DFT results

Crystal & Space group & System & Theory & Remark & Result & experiment \\
\hline
MgCd$_{2}$ZnO$_{4}$ & Pm & neutral vacant cadmium site (site 1 of 2), 32-atom supercell & PBEsol & - & mean outward shift of the defect site's first shell of neighbours 0.202 Å; largest shift of a host atom 0.469 Å & - \\
ZnGeN2 & R3m & (11-20) surface, 9.5 Å film & PBEsol & - & electron affinity 5.04 eV & - \\
InGaN$_{2}$ & - & slab model of the (010) surface, thickness ≈ 12 Å, indices referred to the ordered cell, Sc substituted for the outermost In & PBEsol & - & calculated band gap 1.02 eV & - \\
(11-20) AuCuSn$_{2}$ surface & P-6m2 & film thickness 10.8 Å & PBEsol & doubtful: it includes the strain energy of another functional's geometry & surface energy 0.96 J/m² & - \\
W3MoS8 & Pmm2 & P substituting for S (site 2 of 4), 12.5% P & LDA & - & calculated widest gap near the Fermi level 0.455 eV; calculated gap between filled and empty levels 0.000 eV & Mo0.25W0.75S2 (alloy, P63/mmc): band gap 2.27 eV (1 layer, 300 K, scanning tunnelling spectroscopy) \\
ZrN & P6$_{3}$/mmc & neutral vacant zirconium site, supercell of 36 atoms, under zirconium-rich conditions & LDA & doubtful: it includes the strain energy of another functional's geometry & formation energy 5.23 eV & - \\
GaAlPSb & R3m & (11-20) surface, 4.2 Å film & PBE & - & mean distance to the nearest neighbour 2.403 Å; distance between the film's outermost nuclei 3.017 Å; shortest distance between two atoms 2.316 Å & - \\
(110) CsTlClBr surface & P4mm & film thickness 3.4 Å & PBEsol & doubtful: it includes the strain energy of another functional's geometry & surface energy 0.12 J/m² & - \\
Ga3AlAs4 & P3m1 & (11-20) surface, 8.0 Å film & WC & - & calculated band gap 1.45 eV & Ga0.75Al0.25As (alloy, F-43m): band gap 1.81 eV (film, 300 K, direct, reflectivity) \\
Sc$_{2}$TaNbN$_{4}$ & P-6m2 & - & PBE & - & volume 10.9 Å³ per atom & - \\
Al2PAs & R3m & - & r2SCAN & - & hole mass (harmonic mean over directions) 0.307 m_e & - \\
TaW$_{2}$Si$_{6}$ & C2/m & hafnium incorporated on the tungsten sublattice, 1-in-6 replacement & PBE & - & substitution energy 0.18 eV & - \\
In$_{2}$Al$_{3}$B$_{3}$N$_{8}$ & Pm & - & rev-vdW-DF2 & - & formation energy -0.77 eV per atom & - \\
Ag$_{7}$Cu$_{6}$Al & Pm & - & PBEsol & - & lattice constant a 4.635 Å; lattice constant b 4.410 Å; lattice constant c 10.07 Å & - \\
tetragonal GeO$_{2}$ & - & neutral vacant oxygen site, supercell of 24 atoms, under oxygen-rich conditions & PBE & - & formation energy 4.32 eV & - \\
(100) InAlP$_{2}$ surface & P-4m2 & film thickness 14.0 Å & optB86b-vdW & doubtful: it includes the strain energy of another functional's geometry & surface energy 0.92 J/m² & - \\